Calculated properties

Compound & Symmetry & System & experimental value & Theory & Result \\
\hline
NaLiCuPS$_{4}$ & No. 82 & -1.6% biaxial strain in the (001) plane & - & r2SCAN meta-GGA & cell length a 5.905 angstrom; c-axis length 8.958 angstrom; mass per unit volume 2.687 g/cm^3; average distance from each atom to its closest neighbor 2.225 angstrom; minimum first-shell distance around Li 2.451 angstrom; distance from lithium to the furthest atom in its first coordination sphere 2.451 angstrom \\
YAuGe & P63mc & - & a = 4.41, c = 7.309 Å (diffraction) & GGA-PBEsol & cell length a 4.413 angstrom; c-axis length 7.217 angstrom; mass per unit volume 9.782 g/cm^3; average distance from each atom to its closest neighbor 2.727 angstrom \\
Zr4V3CrGe4 & C2/m & - & - & r2SCAN meta-GGA & cell length a 5.274 angstrom; cell parameter along the b axis 14.39 angstrom; c-axis length 5.274 angstrom; mass per unit volume 7.136 g/cm^3; average distance from each atom to its closest neighbor 2.640 angstrom; β (conventional cell) 90.36 degrees \\
VRuCoSi$_{3}$ & No. 160 & at 12 GPa & - & r2SCAN meta-GGA & cell length a 3.753 angstrom; c-axis length 19.48 angstrom; mass per unit volume 6.187 g/cm^3; average distance from each atom to its closest neighbor 2.281 angstrom; minimum first-shell distance around Si 2.207 angstrom; distance from silicon to the furthest atom in its first coordination sphere 2.692 angstrom \\
Nb$_{8}$AsP$_{7}$ & No. 35 & -0.8% biaxial strain in the (010) plane & - & r2SCAN meta-GGA & cell length a 6.648 angstrom; cell parameter along the b axis 6.765 angstrom; c-axis length 11.39 angstrom; mass per unit volume 6.710 g/cm^3; average distance from each atom to its closest neighbor 2.533 angstrom; minimum first-shell distance around P 2.522 angstrom \\
AlSb & - & -1% uniaxial strain along [111] & unstrained AlSb (F-43m): a = 6.13 Å (single crystal, 300 K), density = 4.26 g/cm³ (300 K) & r2SCAN meta-GGA & cell length a 6.172 angstrom; mass per unit volume 4.203 g/cm^3; average distance from each atom to its closest neighbor 2.664 angstrom; minimum first-shell distance around Sb 2.664 angstrom; distance from antimony to the furthest atom in its first coordination sphere 2.675 angstrom; mean strain normal to the load axis 0.208 % \\
rock-salt CaO & Fm-3m & +1.6% biaxial strain in the (111) plane & unstrained CaO (Fm-3m): density = 3.32 g/cm³ (theoretical density); unstrained CaO (sodium chloride structure, Fm-3m): a = 4.8 Å (298 K) & r2SCAN meta-GGA & cell length a 4.832 angstrom; mass per unit volume 3.304 g/cm^3; average distance from each atom to its closest neighbor 2.416 angstrom; minimum first-shell distance around O 2.416 angstrom; distance from oxygen to the furthest atom in its first coordination sphere 2.416 angstrom; out-of-plane strain normal to (111) -0.920 % \\
GaGe2Sb & I-42d & - & - & r2SCAN meta-GGA & cell length a 5.917 angstrom; c-axis length 11.89 angstrom; mass per unit volume 5.371 g/cm^3; average distance from each atom to its closest neighbor 2.520 angstrom; minimum first-shell distance around Sb 2.671 angstrom; distance from antimony to the furthest atom in its first coordination sphere 2.671 angstrom \\
AgCNS & Pnnm & -0.75% biaxial strain in the (001) plane & AgCNS (Pnnm): a = 7.043, b = 11.219, c = 4.083 Å (diffraction, on the paper's own axes); unstrained AgCNS (C2/c): density = 4 g/cm³ & HSE06 hybrid DFT & cell length a 7.147 angstrom; cell parameter along the b axis 11.40 angstrom; c-axis length 4.293 angstrom; mass per unit volume 3.151 g/cm^3; average distance from each atom to its closest neighbor 1.546 angstrom; minimum first-shell distance around C 1.158 angstrom \\
SrRhAl$_{4}$Si$_{2}$ & No. 123 & - & - & r2SCAN meta-GGA & cell length a 4.202 angstrom; c-axis length 8.318 angstrom; mass per unit volume 4.010 g/cm^3; average distance from each atom to its closest neighbor 2.571 angstrom \\
TaCuZn$_{2}$ & No. 99 & - & - & r2SCAN meta-GGA & cell length a 2.819 angstrom; c-axis length 7.152 angstrom; mass per unit volume 10.97 g/cm^3; average distance from each atom to its closest neighbor 2.608 angstrom \\
Pt2In & P-1 & - & - & r2SCAN meta-GGA & cell length a 4.123 angstrom; cell parameter along the b axis 4.889 angstrom; c-axis length 5.683 angstrom; mass per unit volume 16.72 g/cm^3; average distance from each atom to its closest neighbor 2.781 angstrom; average distance from Pt to its 12 nearest neighbors 2.871 angstrom \\
NaInS$_{2}$ & No. 164 & - & - & r2SCAN meta-GGA & cell length a 3.798 angstrom; c-axis length 6.773 angstrom; mass per unit volume 3.962 g/cm^3; average distance from each atom to its closest neighbor 2.711 angstrom; average distance from S to its 6 nearest neighbors 2.776 angstrom \\
MgZnSSe & No. 186 & - & - & r2SCAN meta-GGA & cell length a 4.017 angstrom; c-axis length 13.04 angstrom; mass per unit volume 3.659 g/cm^3; average distance from each atom to its closest neighbor 2.395 angstrom \\
VTiCN & No. 160 & at 7.5 GPa & - & r2SCAN meta-GGA & cell length a 2.940 angstrom; c-axis length 14.49 angstrom; mass per unit volume 5.735 g/cm^3; average distance from each atom to its closest neighbor 2.067 angstrom; minimum first-shell distance around C 2.042 angstrom; distance from carbon to the furthest atom in its first coordination sphere 2.090 angstrom \\
FrAuS & Cmcm & - & - & r2SCAN meta-GGA & cell length a 7.207 angstrom; cell parameter along the b axis 8.665 angstrom; c-axis length 6.884 angstrom; mass per unit volume 6.984 g/cm^3; average distance from each atom to its closest neighbor 2.758 angstrom; average distance from Au to its 2 nearest neighbors 2.321 angstrom \\
TiSnPtSe$_{6}$ & No. 156 & - & - & r2SCAN+D3(BJ) & cell length a 3.704 angstrom; c-axis length 17.61 angstrom; mass per unit volume 6.628 g/cm^3; average distance from each atom to its closest neighbor 2.590 angstrom; minimum first-shell distance around Sn 2.677 angstrom; distance from tin to the furthest atom in its first coordination sphere 2.681 angstrom \\
Pb2CdS3 & Immm & - & - & r2SCAN meta-GGA & cell length a 4.054 angstrom; cell parameter along the b axis 5.894 angstrom; c-axis length 12.32 angstrom; mass per unit volume 7.030 g/cm^3; average distance from each atom to its closest neighbor 2.803 angstrom; average distance from S to its 6 nearest neighbors 2.910 angstrom \\
ThCr2Si2-type SrCo$_{2}$Si$_{2}$ & No. 139 & -0.5% biaxial strain in the (001) plane & unstrained SrCo2Si2 (I4/mmm): a = 3.974 Å (powder X-ray diffraction) & r2SCAN meta-GGA & cell length a 3.884 angstrom; c-axis length 10.93 angstrom; mass per unit volume 5.268 g/cm^3; average distance from each atom to its closest neighbor 2.426 angstrom; minimum first-shell distance around Sr 3.193 angstrom; distance from strontium to the furthest atom in its first coordination sphere 3.353 angstrom \\
In3GaAl2Sb6 & P-4m2 & - & - & r2SCAN meta-GGA & cell length a 4.493 angstrom; c-axis length 19.08 angstrom; mass per unit volume 5.169 g/cm^3; average distance from each atom to its closest neighbor 2.722 angstrom \\
B3N2As & I-4m2 & -2.4% uniaxial strain along [001] & - & r2SCAN meta-GGA & cell length a 2.861 angstrom; c-axis length 11.86 angstrom; mass per unit volume 4.633 g/cm^3; average distance from each atom to its closest neighbor 1.700 angstrom; minimum first-shell distance around N 1.651 angstrom; distance from nitrogen to the furthest atom in its first coordination sphere 1.656 angstrom \\
MgCd$_{3}$SeTe$_{3}$ & No. 8 & - & - & r2SCAN meta-GGA & cell length a 16.81 angstrom; cell parameter along the b axis 4.554 angstrom; c-axis length 7.852 angstrom; mass per unit volume 5.146 g/cm^3; average distance from each atom to its closest neighbor 2.731 angstrom; β (conventional cell) 117.8 degrees \\
GaBNAs & No. 187 & +1% biaxial strain in the (0001) plane & - & r2SCAN+D3(BJ) & cell length a 3.308 angstrom; c-axis length 6.906 angstrom; mass per unit volume 4.299 g/cm^3; average distance from each atom to its closest neighbor 1.910 angstrom; minimum first-shell distance around B 1.910 angstrom; distance from boron to the furthest atom in its first coordination sphere 1.910 angstrom \\
Ca$_{2}$PbBr$_{6}$ & No. 12 & - & - & r2SCAN+rVV10 & cell length a 17.56 angstrom; cell parameter along the b axis 4.281 angstrom; c-axis length 8.015 angstrom; mass per unit volume 4.251 g/cm^3; average distance from each atom to its closest neighbor 2.912 angstrom; β (conventional cell) 96.21 degrees \\